Computed values

Crystal & Space group & Theory & Volume [Å³ per atom] & measured \\
\hline
orthorhombic RhPt5In2 & Pbam, #55 & r2SCAN & 16.0 & - \\
tetragonal VPdAsO & P4/nmm, #129 & r2SCAN & 15.0 & - \\
orthorhombic Hf2Ni3Rh3 & Pmmm, #47 & r2SCAN & 13.9 & - \\
K4Na3AgCl8 & R-3m & r2SCAN+rVV10 & 25.4 & - \\
monoclinic LaMg11Zn & C2/m, #12 & r2SCAN & 23.1 & - \\
NpTiS3 & Pnma & r2SCAN & 19.3 & - \\
orthorhombic Mg13In3 & Amm2, #38 & r2SCAN & 22.7 & - \\
LiCo(SO4)(OH) & P21/c & r2SCAN+U & 10.0 & volume = 9.96 Å³/atom (diffraction) \\
monoclinic Ba2SrSn2Sb4 & C2/m, #12 & r2SCAN+rVV10 & 35.3 & - \\
triclinic CeSe4Cl6 & P-1, #2 & r2SCAN+rVV10 & 29.2 & - \\
tetragonal Rb4NbO4 & I-4, #82 & r2SCAN+rVV10 & 29.4 & - \\
Na4Y3TiS8 & R-3m & r2SCAN & 21.7 & - \\
monoclinic Ba3Sr & P2/m, #10 & r2SCAN & 63.6 & - \\
hexagonal Zr5Al3P & P63/mcm, #193 & r2SCAN & 19.9 & - \\
tetragonal Nb9WO25 & P4/n, #85 & r2SCAN+U & 13.8 & - \\
monoclinic As4O5Cl2 & P21/c, #14 & r2SCAN+rVV10 & 18.2 & - \\